DFT results

[mBJ] brannerite-type ZnV2O6 in C2/m: calculated direct gap E_g,dir = 2.715 eV; vs experiment: smallest direct gap = 2.6 eV (powder, diffuse reflectance)
[MACE-MPA-0+D3(BJ) (machine-learned potential)] aluminium chloride in C2/m, +1.5% biaxial strain in the (001) plane, other dimensions held: ΔE vs. the undeformed cell = 3.037 meV per atom, direction-averaged in-plane stress σ_ip (positive for tension) = 1.387 GPa
[MACE-MPA-0 (machine-learned potential)] TaMoN2 in P-6m2, at 6 GPa: volume = 10.4 Å3/atom
[r2SCAN] germanium selenide in Fm-3m, on the lattice of SnSe: polycrystalline shear modulus in the Voigt-Reuss-Hill approximation = 28.78 GPa, VRH Young's modulus = 61.60 GPa, elastic stiffness c11 = 63.99 GPa, elastic stiffness c12 = 3.81 GPa, elastic stiffness c44 = 27.95 GPa
[PBEsol] Ti3TaSi8 in Cm, +2.4% uniaxial strain along [010]: a = 6.979 Å, b lattice parameter = 7.327 Å, unit-cell parameter c = 6.905 Å, crystal density = 5.339 g/cm³, mean nearest-neighbour (NN) spacing = 2.508 Å, smallest first-neighbour distance of tantalum = 2.608 Å
[vdW-DF] In4GaSb5 in R3m: volume = 37.7 Å3/atom
[Stillinger-Weber (force field)] ordered ZnSe0.5Te0.5 in P3m1, +4.5% shear strain between [1-100] and [0001] (remark: without LO-TO splitting): highest Γ-point phonon frequency = 315 1/cm
[PBE+U] Cr6ReO12 in R-3: net magnetization = 1.00 μ_B/atom
[PET-OMat-S (machine-learned potential)] HfSnO4 in Cmmm, +1.5% shear strain between [010] and [001] (remark: without LO-TO splitting): highest Γ-point phonon frequency = 737 1/cm
[TPSS] cubic SZO in Pm-3m, +2% biaxial strain in the (111) plane: m_e* = 0.50 m₀
[PBE] α-manganese(II) sulfide in Fm-3m, at 12 GPa (remark: not the ground state): net magnetization = 1.91 μ_B/atom
[LAK] MoAg in Cmmm, +2.4% biaxial strain in the (010) plane: density of electronic states g(E) within roughly 0.2 eV on either side of the Fermi level = 0.703 states/eV per atom, ⟨v_F⟩ = 5.523 10⁵ m/s
[PBE] TaTi2VSi4 in Pmmm, -1.2% biaxial strain in the (001) plane: calculated band gap = 0.00 eV
[HSE03] ordered In0.75Ga0.25S, freestanding sheet: calculated direct gap E_g,dir = 2.820 eV
[PBEsol] TiMoGeSi3 in C2, -0.75% biaxial strain in the (001) plane: a = 4.673 Å, b lattice parameter = 8.227 Å, unit-cell parameter c = 4.890 Å, crystal density = 6.039 g/cm³, mean nearest-neighbour (NN) spacing = 2.525 Å, smallest first-neighbour distance of germanium = 2.515 Å
[MACE-MPA-0 (machine-learned potential)] MnFe7B4 in Cmm2: volume = 9.0 Å3/atom
[PET-OMat-S (machine-learned potential)] Pb2CGe in P63mc: bulk modulus B_0 = 46 GPa
[GW (G0W0 from PBEsol)] sodium niobate in R3m, +2.4% biaxial strain in the (0001) plane, other dimensions held: calculated direct gap E_g,dir = 5.223 eV; vs experiment: unstrained NaNbO3 (Pbcm): smallest direct gap = 4.45 eV (295 K, spectroscopic ellipsometry)
[PBE+D3(BJ)] Ga3P2As in P3m1: calculated direct gap E_g,dir = 1.120 eV
[LDA] lanthanum yttrium oxide in P-3m1, +0.8% biaxial strain in the (0001) plane: strain perpendicular to the (0001) plane = -1.006 %
[PBE+U] CdFe2F8 in I422: largest atomic spin magnetic moment = 4.410 μ_B
[PBE+D3(BJ)] VWS4 in Cm: mean V-site bond distance (CN = 6) = 2.353 Å
[PBE] SiO2 in I41/amd, -2.4% uniaxial strain along [100] (remark: without LO-TO splitting): highest Γ-point phonon frequency = 973 1/cm; vs experiment: unstrained SiO2 (P42/mnm): highest zone-centre phonon = 966.2 cm⁻¹ (Raman)
[PBEsol] Hf2ZrTiO8 in Pm, -3.6% uniaxial strain along [001] (remark: doubtful): harmonic mean of the directional hole effective masses = 1.308 m₀
[PBE] gallium antimonide, freestanding sheet (remark: doubtful): E_vac − E_F = 4.98 eV
[PBEsol] L10 TiGa in P4/mmm, +1.2% biaxial strain in the (001) plane (remark: without LO-TO splitting): highest Γ-point phonon frequency = 270 1/cm
[PBEsol+U] CdSn3O4, sheet, on the lattice of MgSn3O4 (remark: doubtful): m_e* = 4.64 m₀
[r2SCAN] Te3SeO12 in P4/m: calculated band gap = 0.21 eV
[PBE] YGaN2 in P-4m2: volume = 15.0 Å3/atom
[PBE] Zn3Bi2 in Pn-3m, at 3 GPa (remark: doubtful): density of electronic states g(E) within roughly 0.2 eV on either side of the Fermi level = 0.252 states/eV per atom
[LAK] ordered InP0.2As0.8 in Cm, -4.5% biaxial strain in the (001) plane: calculated band gap = 0.77 eV
[PBE] La2Ru6SiGe3 in P-6m2, -2.4% biaxial strain in the (0001) plane: density of electronic states g(E) within roughly 0.4 eV on either side of the Fermi level = 0.900 states/eV per atom, direction-averaged in-plane stress σ_ip (positive for tension) = -6.069 GPa